Simulation summary

Within MACE-MPA-0 (machine-learned potential), Pb4SSe2Te (space group Cm) is found to have a G_VRH of 20.35 GPa, a VRH Young's modulus of 52.14 GPa, a Hill-averaged Poisson ratio of 0.281, a polycrystalline longitudinal sound velocity of 2.940 km/s, a vt (polycrystal) of 1.623 km/s and a θD from elastic constants of 171.8 K.
In2SbBi (space group R3m, rhombohedral) (ε_biax = -1.6% in the (0001) plane) was studied in GGA-PBEsol, where its perpendicular strain ε⊥ along the (0001) normal equals 1.153 %.
Within AM05, Pb5SnS4Se2 (space group P1, triclinic) (ε_biax = +0.5% in the (001) plane) (remark: doubtful: the gap is so narrow that the bands may be crossed or inverted) is found to have a theoretical VBM–CBM gap of 0.09 eV.
Cd2BiCl (space group R3m, rhombohedral) was studied in GGA-PBEsol, where its E_f equals -0.19 eV/atom.
Within GGA-PBEsol, TiCrAlC (space group P-6m2, hexagonal) (0% unlike-species pairs, P3m1 ordering) is found to have a theoretical VBM–CBM gap of 0.00 eV.
RuCoNi2 (space group Cc, monoclinic) was studied in r²SCAN, where its magnetic moment per atom equals 1.01 μ_B/atom.
ordered Si0.5Ge0.5 (space group Pmma, orthorhombic) was studied in GFN1-xTB (tight binding), where its volume equals 23.1 Å³ per atom.
MoN (space group P6_3/mmc, hexagonal) was studied in PBE+rVV10L, where its density of states within about 0.2 eV of the Fermi energy equals 0.390 states/eV per atom.
Within PET-MAD-S 1.6 (machine-learned potential), AgInSTe (space group I212121) (remark: without LO-TO splitting) is found to have a highest optical phonon frequency at Γ of 287 cm^-1.
Within GGA-PBEsol, CoPdNi2 (space group Pmm2) (+2.4% biaxial strain in the (010) plane, other dimensions held) is found to have a density of states within about 0.2 eV of the Fermi energy of 1.496 states/eV per atom, a Fermi velocity averaged over the Fermi surface of 2.002 10⁵ m/s, an electron spin polarization in an energy window around EF of -79.10 %, a maximum local spin moment of 1.856 μB and an avg. in-plane stress (+ = tension) of 10.09 GPa.
anti-ThCr2Si2-type Er2BiO2 (space group I4/mmm, tetragonal) was studied in rSCAN, where its theoretical VBM–CBM gap equals 0.00 eV.
Within GGA-PBE, GaAl2PAs2 (space group P3m1, trigonal) ([0001] axis strained uniaxially by -1%) is found to have an energy difference ΔE with respect to the unstrained lattice of 0.922 meV per atom and a uniaxial stress (tension positive) of -1.292 GPa.
γ-CuTi-type TiAg (ε_biax = -0.8% in the (110) plane) was studied in r²SCAN, where its density of states within about 0.2 eV of the Fermi energy equals 0.378 states/eV per atom, its Fermi velocity averaged over the Fermi surface equals 4.587 10⁵ m/s, its energy difference ΔE with respect to the unstrained lattice equals 0.924 meV per atom and its avg. in-plane stress (+ = tension) equals -0.999 GPa.
Li8S3O (space group Pm-3m, cubic) (ε_biax = +0.75% in the (001) plane) was studied in PBEsol+D3(BJ), where its volume equals 13.0 Å³ per atom.
Within GGA-PBEsol, TiCoGe (space group P-62m, hexagonal) (+1.6% biaxial strain in (0001), no Poisson relaxation) is found to have an average nearest-neighbor distance ⟨dNN⟩ of 2.465 Å, a minimum first-shell distance around Ti of 2.614 Å and a largest Ti–ligand distance in the first coordination shell of 3.182 Å.
TiNbCN (space group P4/mmm, tetragonal) was studied in r²SCAN, where its density of states within about 0.2 eV of the Fermi energy equals 0.373 states/eV per atom and its Fermi velocity averaged over the Fermi surface equals 7.378 10⁵ m/s.
Within GGA-PBE, TaSbO5 (space group P2/m, monoclinic) (+2.4% biaxial strain in (001), no Poisson relaxation) is found to have an energy difference ΔE with respect to the unstrained lattice of 22.41 meV per atom and an avg. in-plane stress (+ = tension) of 10.27 GPa.
Within GGA-PBE, ordered Sn0.25Ge0.25Si0.5O2 (space group C2, monoclinic) is found to have a reciprocal of the direction-averaged inverse hole effective mass of 3.054 m0.
A 2D sheet of WSTe was studied in PBEsol+SOC, where its theoretical VBM–CBM gap equals 1.19 eV.
Within HSE, tetragonal rutile SnO2 is found to have a theoretical VBM–CBM gap of 2.84 eV. Experimentally, SnO2 (P42/mnm) has a band gap of 3.6 eV (tetragonal).
Within GGA-PBE, Ca2ZrFeO6 (space group Fm-3m, cubic) (remark: doubtful) is found to have an average nearest-neighbor distance ⟨dNN⟩ of 2.062 Å, a lattice parameter a of 7.826 Å and a ⟨dNN⟩ (Ca site, 12-fold coordination) of 2.769 Å.
beta-InSe was studied in DFT-LDA (remark: doubtful: the gap is so narrow that the bands may be inverted), where its reciprocal of the direction-averaged inverse hole effective mass equals 0.067 m0. In the lab, InSe (3-layer polytype, R3m) shows a hole mass of 0.73 m_e (in the basal plane, photoluminescence of acceptor levels).
Within PET-OMat-S (machine-learned potential), ordered In0.75Ga0.25P0.75Sb0.25 (space group Pmm2, orthorhombic) is found to have a volume of 27.1 Å³ per atom.
WSe3 (space group P-42_1m, tetragonal) was studied in r²SCAN, where its electron effective mass equals 2.42 m0.
anatase HfO2 (space group I41/amd) was studied in GGA-PBEsol, where its K0 equals 197 GPa. Measurements on HfO2 (PbCl2 type, Pnma) find a bulk modulus of 340 GPa.
TlCl (space group Fm-3m, cubic) was studied in PET-OMAD-S (machine-learned potential), where its G_VRH equals 6.10 GPa, its VRH Young's modulus equals 16.79 GPa, its elastic stiffness constant C11 equals 49.85 GPa, its elastic stiffness constant C12 equals 9.04 GPa, its elastic stiffness constant C44 equals 1.86 GPa and its Hill-averaged Poisson ratio equals 0.377. When TlCl (CsCl type, Pm-3m) is measured, the shear modulus is 9.43 GPa (298 K, Hill average from single-crystal constants, ultrasonic pulse) and the Poisson's ratio is 0.33 (300 K, Hill average from single-crystal constants, ultrasonic pulse). When TlCl (Pm-3m) is measured, the Young's modulus is 25 GPa.
A 2D sheet of ordered CrI0.5Br2.5 was studied in GGA-PBEsol (remark: doubtful), where its valence band maximum below the vacuum level equals 6.05 eV.
Within SevenNet-l3i5 (machine-learned potential), CoPt3Ni2 (space group C2/m) is found to have a lowest q = 0 optical phonon frequency ν_opt (minus sign if imaginary) of 80.43 cm^-1.
Mn2PI (space group Cm) was studied in PBE+U, where its theoretical minimum direct band gap equals 2.012 eV.
Within rVV10, Ga2AlBAs4 (space group Pmm2) is found to have a theoretical VBM–CBM gap of 0.00 eV.
Within PW91, hcp Re (space group P6_3/mmc, hexagonal) is found to have a volume of 14.9 Å³ per atom. In the lab, it shows a volume of 14.71 Å³/atom (diffraction).
Within GGA-PBEsol, tetragonal SrTiO3 (space group I4/mcm) (+1.5% biaxial strain in the (001) plane, other dimensions held) is found to have an energy difference ΔE with respect to the unstrained lattice of 6.125 meV per atom and an avg. in-plane stress (+ = tension) of 5.789 GPa.